With r2SCAN+D3(BJ), we obtain for C9H11ClN2O (P-1) (at 1.5 GPa) (remark: doubtful) a harmonic mean of the directional hole effective masses of 1.638 m₀. With HISS, we obtain for alpha-nickel(II) molybdate a theoretical energy gap of 4.90 eV. Measurements on it find a band gap of 2.2 eV. With DFT-LDA, we obtain for Ti2HfN3 (P21/m) an electronic density of states near the Fermi level (within about 0.4 eV) of 0.368 states/eV per atom. Calculations on Al4CuNiRh2 (Amm2) with r2SCAN meta-GGA yield an electronic density of states near the Fermi level (within about 0.2 eV) of 0.366 states/eV per atom, a G_H of 82.13 GPa, a Young's modulus (Voigt–Reuss–Hill average) of 214.3 GPa, a Poisson's ratio (Voigt–Reuss–Hill average) of 0.304, a polycrystalline longitudinal sound velocity of 6.440 km s⁻¹ and a polycrystalline transverse sound velocity of 3.414 km s⁻¹. Calculations on W3TaS7Te (P3m1) with rev-vdW-DF2 yield an average volume per atom of 19.1 A^3/atom. Calculations on CuEuSBr (P4/nmm) with r2SCAN meta-GGA yield a net magnetic moment μ of 1.73 μB per atom. Calculations on FeCo2Al3 (I4/mmm) (I4/mmm order with 67% unlike pairs) with EAM (force field) yield an average volume per atom of 13.1 A^3/atom. Calculations on Cu3BaO4 (Cmmm) (-2.25% uniaxial strain along [100]) with OFR2 (remark: doubtful) yield a largest single-site spin moment (m_max) of 0.000 Bohr magnetons. With r2SCAN meta-GGA, we obtain for ordered Cu2Si0.5Ge0.5S3 (P1) an average volume per atom of 17.8 A^3/atom. With r2SCAN meta-GGA, we obtain for ScTaCoSi2 (C2/m) (at 2 GPa) an average volume per atom of 14.5 A^3/atom. With PET-MAD-S 1.6 (machine-learned potential), we obtain for PbGaV4 (P4/mmm) an incompressibility of 138 GPa. With r2SCAN meta-GGA, we obtain for BiSc2Sb (P63/mmc) an average volume per atom of 26.6 A^3/atom. With rMS-RPBEl, we obtain for Pt4AuZn3 (I4/mmm) a theoretical energy gap of 0.00 eV. Calculations on Al6MoNb (P4/mmm) with r2SCAN meta-GGA yield a cell parameter a of 3.809 angstrom, a c-axis lattice parameter of 8.443 angstrom, a crystallographic density D_x of 4.754 g/cm³ and an average nearest-neighbour interatomic distance of 2.694 angstrom. With rVV10, we obtain for C10H8Cl2F2N2Pt (P-1) (at 1 GPa) a lowest optical phonon frequency at Γ (imaginary shown as negative) of 64.93 cm⁻¹. With MS0, we obtain for TaOF2 (P4/mmm) a formation enthalpy of -2.72 eV per atom. Calculations on AlLu3O6 (Cmc21) with HSE06 hybrid DFT yield a cell parameter a of 8.692 angstrom, a unit-cell parameter b of 10.88 angstrom, a c-axis lattice parameter of 5.287 angstrom, a crystallographic density D_x of 8.611 g/cm³ and an average nearest-neighbour interatomic distance of 1.967 angstrom. With MS-B86bl, we obtain for Ag3Ir2Sc3 (P-62m) an average volume per atom of 18.5 A^3/atom. Calculations on Ag6Ti2HfMg3 (Cmmm) with HSE06 hybrid DFT yield a net magnetic moment μ of 0.27 μB per atom. With PET-OMat-S (machine-learned potential), we obtain for Zn2Au3Cu3Ba8 (P1) a formation enthalpy of -0.33 eV per atom. With GW (G0W0 from r2SCAN), we obtain for Sr2FeAsO6 (I4/m) (spins alternating (101) planes) (remark: doubtful: differences from other cells or methods may come from unequal k-meshes, smearings or other settings) an absorption edge at α = 10 μm⁻¹ of 4.026 eV, a reflectance R at λ = 589 nm of 15.95 %, an optical constant n at 589 nm of 2.330, an optical constant n at 193 nm of 1.719 and a k (193 nm) of 0.828. Calculations on MnCrAs (P4/nmm) with vdW-DF2 (remark: doubtful) yield an electronic density of states near the Fermi level (within about 0.2 eV) of 1.169 states/eV per atom, a near-E_F spin polarization of 4.03 %, a largest single-site spin moment (m_max) of 2.182 Bohr magnetons, a magnetocrystalline anisotropy energy E_MCA (positive favors an easy axis) of -0.066 meV per atom, a K_MCA (> 0 for an easy axis) of -0.812 MJ/m³ and an orbital part of the moment on the most strongly magnetic element of 0.017 Bohr magnetons. Measurements on MnCrAs (Cu2Sb type, P4/nmm) find an ordered moment of 3.14 μB (for Mn, M(II) site, mainly Mn). Calculations on iron monoarsenide (I41md) with MS1 yield an average volume per atom of 13.8 A^3/atom. Measurements on FeAs (Pnma) find a volume of 13.82 Å³/atom (diffraction). Calculations on Ir7Ge (Fm-3m) with SevenNet-l3i5 (machine-learned potential) yield a G_H of 102.2 GPa, a Young's modulus (Voigt–Reuss–Hill average) of 278.3 GPa, an elastic modulus C11 of 425.0 GPa, an elastic modulus C12 of 291.2 GPa, an elastic modulus C44 of 135.8 GPa and a Poisson's ratio (Voigt–Reuss–Hill average) of 0.362.